Calculated properties

cubic Ir4HfMg3 in Im-3m; DFT (r2SCAN); calculated band gap 0.00 eV
alpha-NbBiO4; r²SCANh; electronic permittivity 5.21; lowest optical vibration at Γ 22 cm⁻¹; highest vibration at Γ, with the longitudinal shift 902 cm⁻¹
orthorhombic Cu2NaO2 in Pnma; r²SCAN+rVV10; largest atomic moment 0.60 μB; magnetisation 0.00 T; lead of parallel spins over the best other order -5 meV per magnetic atom [experimental value: ordered moment 0.56 μB (orthorhombic, powder, for Cu, neutron diffraction)]
Ag2HgSnTeSe3 in Cm; r²SCAN+rVV10; net moment 0.00 μB per atom